First-principles data

crystal  symmetry  case  method  remark  result  observed
Cr2FeS4  C2/m  P = 3 GPa  r2SCAN+rVV10  -  average volume per atom 13.1 Å^3/atom  Cr2FeS4 (Fd-3m) at ambient pressure: volume = 17.85 Å³/atom (diffraction)
ordered In0.6Ga0.4As0.2Sb0.8  R3m  -0.75% [0001] uniaxial strain  SOGGA  -  lowest optical-branch frequency at the BZ center (negative for an imaginary mode) 25.39 cm-1  -
KSr3Zn2  P4mm  -  SevenNet-0 (machine-learned potential)  without LO-TO splitting  highest phonon wavenumber at q = 0 (without LO–TO splitting) 108 cm-1  -
In2Al3P4Sb  R3m  -  PET-OMat-S (machine-learned potential)  -  E_f -0.32 eV per atom  -
CaAg2AlS4  I-42m  -  v2-sregTM  doubtful: the average over energy may be far from the value at the Fermi level itself, and can even change the other way  DOS within ~0.2 eV of E_F 0.333 states/eV per atom  -
AlAsO4  P2/c  -  DD-RSH-CAM+SOC  -  calculated band gap 6.53 eV  -
PtSSe  P3m1  P = 2 GPa  r2SCAN+D3(BJ)  -  DOS within ~0.4 eV of E_F 0.211 states/eV per atom  -
PtZrSe2Te2  P3m1  under uniaxial strain of +1.5% in the [11-20] direction, other dimensions fixed  r2SCAN+D3(BJ)  without LO-TO splitting  highest phonon wavenumber at q = 0 (without LO–TO splitting) 239 cm-1  -
InRb3H6  Fm-3m  -  TASK  -  orientationally averaged effective hole mass (harmonic average) 1.761 m₀  -
h-BN  P63/mmc  -  vdW-DF3-opt2  doubtful: the differences between the cells may be largely numerical noise or rounding; without LO-TO splitting  highest phonon wavenumber at q = 0 (without LO–TO splitting) 1347 cm-1  highest zone-centre phonon = 1367 cm⁻¹ (hexagonal, AA' stacking, infrared spectroscopy)
ordered PbSe0.75S0.25  Cm  -  r²SCAN  -  lowest optical-branch frequency at the BZ center (negative for an imaginary mode) 12.91 cm-1  -
Zr2CO  Pmma  -  r²SCAN  -  DOS within ~0.2 eV of E_F 0.258 states/eV per atom  -
ordered GaAs0.4Sb0.6  R3m  -  GGA-PBEsol  -  E_f -0.17 eV per atom  -
Nb3Fe2Pd  P4/mmm  -  r²SCAN  doubtful: the cells may be in different spin or electronic states, so their differences needn't come from the stated change  lattice constant a 2.960 Å; c lattice constant 10.40 Å; average nearest-neighbor distance 2.681 Å  -
In2Al3As3P2  R3m  at 3 GPa  r²SCAN  without LO-TO splitting  highest phonon wavenumber at q = 0 (without LO–TO splitting) 470 cm-1  -
InNi4La  F-43m  -  HSE  without LO-TO splitting  highest phonon wavenumber at q = 0 (without LO–TO splitting) 258 cm-1  -
NaMgBN2  I-4m2  -  GGA-PBEsol  -  calculated band gap 1.85 eV  -
ordered Sn0.5Si0.5O2  Cmmm  -1% [001] uniaxial strain  r²SCAN  -  lattice constant a 6.282 Å; lattice constant b 6.437 Å; c lattice constant 2.921 Å; density ρ 5.927 g cm⁻³; average nearest-neighbor distance 1.832 Å; shortest bond length from O to its first coordination sphere 1.759 Å  -
Al6As5Sb  P-4m2  P = 3 GPa  r²SCAN  -  lowest optical-branch frequency at the BZ center (negative for an imaginary mode) 57.67 cm-1; average κ_L at room temperature 48.82 W/(m K); in-plane (⊥ c) lattice thermal conductivity at room temperature 56.18 W/(m K); c-axis κ_lat at room temperature 34.08 W/(m K); average κ_L at room temperature (isotopically pure) 49.22 W/(m K)  -
Cu2CdHfSe2Te2  Fmm2  -  r²SCAN  doubtful  average electronic part of the relative permittivity 9.039; long-wavelength index of refraction (isotropic average) 3.006  -
ordered Cs0.5K0.5ZnP  P-3m1  -  r²SCAN  -  density ρ 3.851 g cm⁻³; average nearest-neighbor distance 2.771 Å; lattice constant a 4.077 Å; c lattice constant 10.92 Å; avg. NN distance at the K site (12 neighbors) 3.461 Å  -
GaCd2AgS4  I-42m  -  GGA-PBEsol  -  orientationally averaged effective hole mass (harmonic average) 0.377 m₀; G_H 19.59 GPa; modulus of elasticity (Hill average) 53.49 GPa; C11 82.69 GPa; C12 59.15 GPa; C13 58.24 GPa  -
ZrCd2O4  Pbam  in the unit cell of Ca2ZrO4  HSE  -  calculated band gap 2.83 eV  -
Cu2Sr2SSeF2  P4mm  -  HSE  -  calculated minimum direct band gap 2.693 eV  -
NiMo  Pmma  applied [001]–[100] shear of +2.25%  PET-MAD-S 1.6 (machine-learned potential)  without LO-TO splitting  highest phonon wavenumber at q = 0 (without LO–TO splitting) 263 cm-1  -
ordered BaSe0.25Te0.75  Pmmm  -  mTASK  doubtful  conduction-band effective mass 0.41 m₀  -
Ni2MoTi3  P4/mmm  -  GGA-PBEsol  -  C33 261.8 GPa; C44 42.37 GPa; polarization-averaged intraband plasma energy 4.338 eV; ω_p (basal plane) 4.613 eV; free-carrier plasma energy in the c direction 3.727 eV; directionally averaged resistivity–mean free path product 8.351 10⁻¹⁶ Ω m²  -
ordered Ta0.5Nb0.5As2  Cm  -1.5% [001] uniaxial strain  GAM  -  lowest optical-branch frequency at the BZ center (negative for an imaginary mode) 117.9 cm-1  -
IrCuGa4  P4/mmm  -  PET-OMAD-S (machine-learned potential)  -  average volume per atom 16.3 Å^3/atom  -
Au3Zr2Mg  P4/mmm  in the unit cell of MgTi2Au3  r²SCAN  -  lowest optical-branch frequency at the BZ center (negative for an imaginary mode) 73.11 cm-1  -
ordered In0.5Ga0.5P0.5Sb0.5  R3m  under uniaxial strain of +3.6% in the [0001] direction, other dimensions fixed  r2SCAN+rVV10  -  DOS within ~0.2 eV of E_F 0.071 states/eV per atom; energy relative to the unstrained structure 12.82 meV/atom; σ_uniaxial (tensile > 0) 4.049 GPa  -
Y4SiGe3  Cm  -  PET-OMat-S (machine-learned potential)  -  average volume per atom 22.6 Å^3/atom  -